Simulation summary

A (001)-oriented film of Pt3AgCu8 (t_film ≈ 13 Å, surface ∥ parent {111}_cubic, outermost Cu → Co) was studied in HSE, where its theoretical bandgap equals 0.0 eV.
Within HSE, ordered AuCuAl1.5In0.5Te4 (C2, no. 5) (remark: doubtful: it includes the strain energy of another functional's geometry) is found to have an excess enthalpy over a mechanical mixture of I-4 AuCuIn2Te4 and I-4 AuCuAl2Te4 of 4.486 meV/atom.
Within GGA-PBEsol, MgAgCuIn (F-43m, no. 216) is found to have a lowest Γ-point phonon frequency excluding acoustic modes (imaginary reported as negative) of 92.44 cm⁻¹.
Within SevenNet-l3i5 (machine-learned potential), the Y2PdSe(11-20) surface (R-3m, no. 166) (7.9 Å slab) is found to have a surface energy σ of 0.7 J/m².
A (100) film of NbPd (about 9 Å thick (on the ordered crystal's own axes), with V for the outermost Nb) was studied in GGA-PBEsol, where its nearest-neighbor distance averaged over all atoms equals 2.575 Å, its vertical distance between the top and bottom atoms equals 6.601 Å and its first-neighbor distance from a substitutional site to the film's host atoms equals 2.553 Å.
The point defect Se_{P} in IrPTe (Pca21, no. 29) (1 of 8 replaced) was studied in HSE (remark: doubtful: it includes the strain energy of another functional's geometry), where its substitution energy E_sub equals 1.5 eV.
Within GGA-PBEsol, the (100) surface of Cs2NiBr5 (I4mm) (11.3 Å film) is found to have a maximum spin magnetic moment on a single atom of 0.666 μ_B.
HgAlBSnO6 (R3, no. 146) was studied in GGA-PBEsol (remark: doubtful: the cell and its end members may not have kept one structure), where its excess enthalpy over a mechanical mixture of R-3 HgB2SnO6 and R-3 HgAl2SnO6 equals 156.7 meV/atom.
Within r²SCAN, BaPt4B4 (I4/m, no. 87) is found to have an electronic density of states near the Fermi level (within about 0.4 eV) of 0.217 states/eV per atom.
the LaIr4B4(001) surface (P42/n, no. 86) (5.9 Å slab) was studied in HSE (remark: doubtful: it includes the strain energy of another functional's geometry), where its surface energy σ equals 2.2 J/m².
ScAlO3 (P21/m, no. 11) was studied in r²SCAN+rVV10, where its average volume per atom equals 12 A^3/atom. When ScAlO3 (Pnma) is measured, the volume is 9.30 Å³/atom (diffraction).
Hf4Ni2AsP (P-1) was studied in GGA-PBEsol, where its formation energy equals -0.9 eV per atom.
Within BEEF-vdW, the point defect Sb_{Sn} (site 3 of 3) in Cu4Sn3Bi (Pmm2, no. 25) (Sb doping level: 16.7%) is found to have an electronic density of states near the Fermi level (within about 0.4 eV) of 0.387 states/eV per atom.
Ti3Fe5RuSiGe2 (Cm, no. 8) was studied in PET-OMat-S+D3(BJ) (machine-learned potential), where its average volume per atom equals 12 A^3/atom.
Within MS-B86bl, the point defect Ta_{Ti} in Ti2RuAu (P4/mmm, no. 123) (1 of 16 replaced) is found to have an electronic density of states near the Fermi level (within about 0.4 eV) of 0.776 states/eV per atom.
Within HSE, La2Os4Ga3CuC2 (I4mm, no. 107) is found to have an average volume per atom of 16 A^3/atom.
Within GGA-PBEsol, the RuNi4Al5(110) surface (P4/m, no. 83) (13.6 Å slab) is found to have a surface energy σ of 2.3 J/m².
The point defect Fe_{Zn} (site 2 of 2) in ordered Mg0.2Cd0.4Zn0.4O (Cm, no. 8) (1 of 6 replaced) was studied in HSE, where its substitution energy E_sub equals 0.1 eV.
The point defect Cd_{Mo} in TaMoN (P4/nmm, no. 129) (1 of 8 replaced) was studied in HSE, where its substitution energy E_sub equals 3.3 eV.
Within GGA-PBEsol, a free-standing 2D crystal of SnWMoS6 is found to have a theoretical maximum bandgap in the neighbourhood of the Fermi energy of 0.217 eV and a theoretical E_LUMO − E_HOMO of 0.217 eV.
Within HSE, the point defect Hg_{In} (6-fold site) in In7Sn3 (P63mc, no. 186) (1 of 28 replaced) is found to have a substitution energy E_sub of -0.1 eV.
ordered Zn0.5Cd0.5SnAs2 (I-4, no. 82) was studied in rev-vdW-DF2, where its excess enthalpy over a mechanical mixture of I-42d CdSnAs2 and I-42d ZnSnAs2 equals 5.551 meV/atom.
B substituting for Cu in SrCu2O2 (I41/amd) (5% B) was studied in DD-RSH-CAM, where its theoretical maximum bandgap in the neighbourhood of the Fermi energy equals 3.069 eV and its theoretical E_LUMO − E_HOMO equals 3.069 eV. In experiments on undoped SrCu2O2 (tetragonal, I41/amd), the band gap is 3.3 eV (direct).
Within r²SCAN+D3(BJ), Sn2TiS4TeSe (Cm) is found to have an average volume per atom of 25 A^3/atom.